First-principles data

crystal	space group	case	functional	result	experiment
ordered Sn1.5Ge0.5SiN4	Pm	-	r²SCAN	a-axis lattice constant 8.131 angstrom; length of lattice vector b 3.173 angstrom; lattice parameter c 8.343 angstrom; mass per unit volume 5.253 g cm⁻³; nearest-neighbor distance averaged over all atoms 1.841 angstrom; cell angle beta (conventional cell) 118.7 °	-
InGaAl2N4	Cm	-2.4% uniaxial strain along [010]	HSE06@PBE	calculated band gap 2.99 eV	-
24R-SiC	R3m	uniaxial strain ε = -0.75% along [11-20]	GGA-PBE	calculated band gap 1.66 eV	unstrained SiC (24-layer polytype, R3m): band gap 2.73 eV (optical)
ordered MoS1.5Se0.5	P3m1	uniaxial strain ε = +0.5% along [11-20]	LDA	calculated band gap 0.61 eV	MoS1.5Se0.5 (alloy, P63/mmc): optical gap 1.79 eV (1 layer, photoluminescence)
Sr2HfSnO6	Fm-3m	-	HSE	calculated direct gap E_g,dir 5.766 eV	-
CaFe2HfO6	R32	pressurized to 3 GPa	GGA-PBE	calculated band gap 0.00 eV	-
CoNiB	Fmmm	-3.6% biaxial strain in the (100) plane	GGA-PBEsol	net magnetic moment μ 0.18 μB per atom	-
C	Fd-3m	-	GGA-PBE	bulk modulus B_0 435 GPa	bulk modulus 442 GPa (diamond, ultrasonic measurement)
NbTaC2	P-6m2	-	LDA (VWN)	density of states within about 0.2 eV of the Fermi energy 0.464 states/eV per atom; mean carrier speed at the Fermi energy 5.846 10⁵ m/s	-
ordered Ga0.75Al0.25N	P3m1	+2.4% biaxial (10-10) strain at constant perpendicular cell length	GFN1-xTB (tight binding)	energy difference ΔE with respect to the unstrained lattice 10.13 meV per atom; average of the two in-plane principal stresses (tension taken as positive) 4.967 GPa	-
LiBaBi	P-62m	-	GGA-PBEsol	CBM effective mass 0.10 m₀	-
Zn2PBr	-	atomically thin sheet, -0.75% uniaxial strain along the shortest lattice vector	HSE06@PBE	calculated direct gap E_g,dir 1.200 eV	-